First-principles data

compound & space group & theory & V/N [Å³ per atom] & observed \\
\hline
IrS2 & Pnma & revTPSS & 16.7 & volume = 16.54 Å³/atom (diffraction) \\